famatinite Cu3SbS4 (under uniaxial strain of +2% in the [100] direction) was studied in PBEsol (remark: without LO-TO splitting), where its top zone-centre optical mode equals 304 cm^-1. In experiments on Cu3SbS4 (I-42m), the highest zone-centre phonon is 344 cm⁻¹ (film, Raman). Within MACE-MPA-0 (machine-learned potential), CsB3S5 (P1) (remark: without LO-TO splitting) is found to have a top zone-centre optical mode of 861 cm^-1. CoPt3Al4 (R3) (1.5 GPa) was studied in r2SCAN (remark: without LO-TO splitting), where its top zone-centre optical mode equals 377 cm^-1. Y2ZnPt3 (R-3m) was studied in PBEsol (remark: without LO-TO splitting), where its top zone-centre optical mode equals 256 cm^-1. Within AM05, chalcopyrite CuGaTe2 (I-42d) (remark: without LO-TO splitting) is found to have a top zone-centre optical mode of 209 cm^-1. In2SMoO8 (Cmmm) was studied in PBEsol (remark: without LO-TO splitting), where its top zone-centre optical mode equals 810 cm^-1. CsMgAgS2 (Cmme) was studied in HSE06 (remark: without LO-TO splitting), where its top zone-centre optical mode equals 381 cm^-1. Within r2SCAN, Sc2Ni2Ge (Immm) (remark: without LO-TO splitting) is found to have a top zone-centre optical mode of 270 cm^-1.